Simulation summary

formula & space group & system & measured & functional & remark & computed energy gap [eV] \\
\hline
Pb3BiV3O12 & Cc & - & - & PBE+D3 & - & 2.6 \\
InP₂Se₆Tl & P-1, No. 2 & at the r2SCAN+rVV10 geometry & - & B3LYP & it relaxed far from the starting structure & 2.5 \\
FeGa₃ & P4₂/mnm, No. 136 & - & - & vdW-DF3-opt2 & - & 0.4 \\
Br₅Pb₂Rb & I4/mcm, No. 140 & - & optical gap 3.42 eV (polarized optical absorption edge) & r2SCAN, corrected for spin-orbit coupling & - & 2.8 \\
vacancy-ordered double perovskite Rb2SnBr6 & Fm-3m & on the r2SCAN+rVV10 structure & - & HSE06 with spin-orbit coupling & - & 2.1 \\
spinel CdCr₂S₄ & - & - & optical gap 1.57 eV (spinel, optical measurements) & r2SCAN+D4 & - & 1.3 \\
Co4Nb2O9 & P-3c1 & - & - & B3LYP & - & 3.5 \\
α-MnS & - & - & - & SCAN & - & 1.7 \\
AuCl₃ & P2₁/c, No. 14 & - & - & HSE06 & - & 2.8 \\
Mg₃Sb₂ & P-3m1, No. 164 & at the r2SCAN+rVV10 geometry & band gap 0.82 eV (0 K) & HISS & - & 0.8 \\
zircon-type O₄VY & - & - & band gap 3.8 eV & B3LYP & - & 4.8 \\
NbO₄Sb & Pna2₁, No. 33 & - & band gap 3.12 eV (powder) & r2SCAN0 & - & 4.8 \\
2H-SZn & - & structure relaxed at the r²SCAN level & band gap 3.91 eV (2H, 2 K, gap at Gamma) & r2SCANh & - & 3.5 \\
thenardite (Na₂O₄S) & - & - & - & r2SCAN0 & - & 8.4 \\
sulvanite Cu₃NbSe₄ & - & - & band gap 2.17 eV (powder, diffuse reflectance edge) & r2SCANh & - & 2.2 \\
γ-BrCu & F-43m, No. 216 & structure relaxed at the r²SCAN level & band gap 3.08 eV (direct) & r2SCAN with spin-orbit coupling & - & 0.9 \\
K2Au2SnS4 & P-1 & on the r2SCAN+rVV10 structure & band gap 2.75 eV (triclinic) & GLLB-SC & - & 3.3 \\
CsNbB2O6 & Pmn21 & on the r2SCAN structure & - & G0W0 from PBE & - & 5.7 \\
wurtzite MgTe & - & at the r2SCAN+rVV10 geometry & band gap 3.49 eV (β, wurtzite, direct) & G0W0 from r2SCAN & - & 4.1 \\
parawollastonite-type CdO₃Si & - & - & band gap 5.1 eV (powder, 10 K, synchrotron UV-VUV luminescence excitation edge) & PBE0 & - & 5.2 \\
cubic perovskite Cl₃CsSn & - & at the r2SCAN+rVV10 geometry & band gap 2.83 eV (cubic perovskite, powder, 300 K, UV-visible diffuse reflectance) & G0W0 from r2SCAN & - & 1.9 \\
Ag₂KPS₄ & I-42m, No. 121 & structure relaxed at the r²SCAN level & optical gap 2.92 eV (at an unstated temperature, from a Tauc plot) & CAM-B3LYP & - & 5.1 \\
zinc-blende AlP & F-43m & on the r2SCAN structure & band gap 2.45 eV (zincblende, 298 K, indirect) & HSE06 with spin-orbit coupling & - & 2.3 \\
skutterudite CeP₁₂Ru₄ & - & - & band gap 0.08 eV (filled skutterudite, NMR) & r2SCAN+D4 & - & 0.4 \\
ferroelectric LiTaO3 & R3c & on the r2SCAN structure & band gap 4.7 eV & HSE06 with spin-orbit coupling & - & 5.3 \\
sulvanite Cu₃NbS₄ & - & structure relaxed at the r²SCAN level & - & r2SCAN with its own U and V & - & 2.0 \\
HgIn2Se4 & I-4 & on the r2SCAN+rVV10 structure & band gap 1.45 eV & HISS & - & 1.8 \\
AlN & F-43m, No. 216 & - & band gap 5.34 eV (zincblende) & B3LYP & - & 5.2 \\
omeiite (As₂Os) & Pnnm, No. 58 & - & band gap 0.9 eV (C18) & OFR2 & - & 0.7 \\
H₆₂Mg₄₈O₁₄₇Si₃₄ & Pm, No. 6 & - & - & r2SCAN0 & - & 7.5 \\
phenacite-type Ge₃N₄ & - & - & - & HSE06 & - & 3.7 \\
OSTh & P4/nmm, No. 129 & structure relaxed at the r²SCAN level & band gap 2.22 eV (single crystal, single-crystal optical absorption) & DD-r2SCANH with spin-orbit coupling & - & 2.3 \\